KLaBaF₆ (P6̄), on the lattice of KLaPbF6 by DFT (r2SCAN) → lowest optical phonon at the zone centre (negative if imaginary) 48.15 cm⁻¹
CuInSn (Ima2) by DFT (LDA) → density of states within about 0.2 eV of the Fermi level 0.376 states/eV per atom
Sc₃Sb₂Te (Immm) by BEEF-vdW → theoretical band gap 0.0 eV
HfSeTe (P3m1), at 4.5 GPa by r2SCAN+rVV10 → volume 25 Å³/atom
zinc telluride (ZnTe), +4.5% shear strain between [001] and [110] by DFT-PBEsol (remark: without LO-TO splitting) → top optical phonon 189 cm-1; vs expt.: unstrained ZnTe (F-43m): highest zone-centre phonon 176.8 cm⁻¹ (inelastic neutron scattering at room temperature)
YScSeS (Cm) by PET-OMat-S (machine-learned potential) → energy of formation -1.8 eV/atom
V₃WSi₂ (Fmm2) by DFT (r2SCAN) → phonon-limited resistivity at 300 K 77 μΩ cm
Ti₃Mo₂WGe₂Si (Amm2) by hybrid DFT (HSE06) → energy of formation -0.5 eV/atom
ordered TaW₀.₅Mo₀.₅P₂ (Amm2) by DFT-PBEsol (remark: without LO-TO splitting) → top optical phonon 440 cm-1
K₂PbZnF₆ (Fm3̄m) by LAK → mean electron mass 0.75 m_e
ZrAuRh (I4mm) by SevenNet-0 (machine-learned potential) → bulk modulus 155 GPa
K2TiH5 (P4/mmm) by DFT-PBEsol → energy of formation -0.1 eV/atom